DFT results

crystal & space group & case & theory & remark & result & experiment \\
\hline
MnNiZn$_2$ & P4/mmm & (110) surface plane, 7.4-Å-thick slab & DFT-PBEsol & - & density of states within about 0.2 eV of the Fermi level 0.680 states/eV per atom; spin polarisation near the Fermi level -29.01 %; largest spin moment on one atom 3.113 μB & - \\
Mg2HgSeTe2 & I-4m2 & neutral Mg-on-Hg antisite, under +2.4% of biaxial strain in the (001) plane (on the ordered crystal's own axes), 30-atom cell, from the pure elements & DFT-PBE & doubtful: it includes the strain energy of another functional's geometry & formation energy -1.4 eV & - \\
ordered Ta$_{0.75}$Nb$_{0.25}$S$_2$ & - & 2D sheet & DFT-PBEsol & doubtful: the cell and its end members may not have kept one structure & energy of mixing from TaS2 and NbS2 as such sheets -1.671 meV/atom & - \\
marcasite-type osmium diphosphide & - & - & DFT-r2SCAN & - & calculated widest gap near the Fermi level 0.898 eV; calculated gap between filled and empty levels 0.898 eV & optical gap = 1.2 eV (ceramic, 298 K, approximate, sintered sample, diffuse reflectance) \\
Ru$_2$Rh & C2/c & - & DFT-PBE & doubtful: it includes the strain energy of another functional's geometry & formation energy 0.1 eV/atom & - \\
In4Al2As3Sb3 & P3m1 & - & DFT-PBEsol & - & lattice constant a 4.377 Å; lattice constant c 21.41 Å & - \\
β-Si3N4 & P63/m & (0001) surface, 7.3 Å film & PW91 & - & electron affinity 3.9 eV & Si3N4 (amorphous): electron affinity = 2 eV \\
NaAlGe & P4/nmm & (100) surface, 8.4 Å film & MS2 & doubtful: the gap is so narrow that the bands may be crossed or inverted & calculated smallest direct gap 0.040 eV & - \\
h-magnesium oxide & - & neutral vacant Mg site, supercell size: 32 atoms & PBE+D3(BJ) & doubtful & net spin moment of the cell 2 μB & - \\
MnCu$_2$ & P$\bar{3}$m1 & - & DFT (LDA) & - & density of states within about 0.2 eV of the Fermi level 0.979 states/eV per atom; mean Fermi velocity 3.511 10⁵ m/s & - \\
Pd$_5$PtGe$_3$ & Amm2 & - & PET-OMat-S (machine-learned potential) & - & bulk modulus 151 GPa & - \\
NbWSSe3 & P3m1 & As substituting for Se (site 3 of 6), 16.7% As & DFT-r2SCAN & - & density of states within about 0.4 eV of the Fermi level 0.564 states/eV per atom & - \\
ordered Sn$_{0.5}$Ge$_{0.5}$Se & Pmc2$_1$ & 2D sheet, 5 ML & DFT-PBE & doubtful & work function 4.8 eV & - \\
ordered W$_{0.5}$Mo$_{0.5}$Te$_2$ & Pmma & 2D sheet, 2 ML & rVV10 & - & mean distance to the nearest neighbour 2.765 Å; height between the outermost atoms 10.78 Å; mean spacing of the layers 7.126 Å & - \\
Mo3CrN4 & P-6m2 & - & DFT-r2SCAN & - & density of states within about 0.2 eV of the Fermi level 0.499 states/eV per atom & - \\
SrTiO$_3$ (strontium titanate) & R3m & - & SevenNet-0+D3(BJ) (machine-learned potential) & - & volume 12 Å³/atom & SrTiO3 (Pm-3m): volume = 11.91 Å³/atom (diffraction) \\
wurtzite beryllium oxide & P6$_3$mc & - & HSE06@PBE & - & calculated band gap 9.5 eV & band gap = 10.6 eV \\
Na$_6$SbBi & P$\bar{6}$m2 & (11$\bar{2}$0) surface plane, 13.6-Å-thick slab & DFT-PBE & - & mean distance to the nearest neighbour 3.116 Å; distance between the film's outermost nuclei 11.08 Å; shortest distance between two atoms 2.990 Å & - \\
In$_2$O$_3$ (indium oxide) & C2/m & - & DFT-PBE & - & formation energy -1.5 eV/atom & In2O3 (cubic, Ia-3): formation enthalpy = -925.79 kJ/mol (298.15 K) \\
NiSi (nickel monosilicide) & - & (100) thin film, thickness t ≈ 8 Å & DFT-PBE & - & density of states within about 0.2 eV of the Fermi level 0.561 states/eV per atom & - \\
Sn$_5$SiC$_6$ & P31m & P dopant on a C site (site 3 of 3), 1 in every 18 substituted & SevenNet-0 (machine-learned potential) & - & substitution energy -0.4 eV & - \\
Ga$_4$Al$_2$AsP$_5$ & P1 & - & PBEsol+D3 & - & formation energy -0.4 eV/atom & - \\
ordered In$_{0.5}$Al$_{0.5}$P$_{0.5}$As$_{0.5}$ & P3m1 & neutral Al-on-In antisite, 36-atom host supercell, chemical potentials taken from the elemental phases & DFT-PBEsol & - & formation energy -0.7 eV & - \\
Hf3TaSi8 & C222 & neutral Si vacancy (next to 4 Hf, 9 Si and 1 Ta), 24-atom cell & LAK & - & density of states within about 0.4 eV of the Fermi level 0.317 states/eV per atom & - \\
ZrO2 & P42/nmc & (100) surface, 5.4 Å film & DFT-PBEsol & - & electron affinity 2.2 eV & ZrO2 (phase not stated): electron affinity = 2.5 eV \\
Al2ScGaO6 & Cm & - & DFT-PBE & - & mean distance from Ga to its 4 nearest neighbours 1.929 Å; mean distance from Sc to its 4 nearest neighbours 2.009 Å & - \\
ordered W$_{0.5}$Mo$_{0.5}$S$_{0.25}$Se$_{1.75}$ & Cm & I dopant on a Se site (site 7 of 7), 1 in every 14 substituted & r²SCAN+rVV10 & doubtful: it includes the strain energy of another functional's geometry & substitution energy 1.7 eV & - \\
In$_3$Ga$_3$Se$_4$Te$_2$ & Cm & 2D sheet, 2 ML & revPBE+D3(BJ) & - & mean electron effective mass 0.15 m_e & - \\
TiSiO$_4$ (titanium orthosilicate) & Cmmm & (100) surface plane, 12.6-Å-thick slab & BLYP & doubtful: it includes the strain energy of another functional's geometry & surface energy 0.5 J/m2 & - \\
chalcopyrite silver gallium selenide & I$\bar{4}$2d & - & DFT-PBEsol & - & volume 24 Å³/atom & volume = 24.26 Å³/atom (diffraction) \\
ordered CdSe$_{0.5}$S$_{0.5}$ & Pmn2$_1$ & (100) surface plane, 4.3-Å-thick slab & HSE06@PBE & - & ionization energy 6.5 eV & - \\
red zinc diphosphide & - & (001) surface plane, 4.6-Å-thick slab & PW91 & doubtful: it includes the strain energy of another functional's geometry & surface energy 0.5 J/m2 & - \\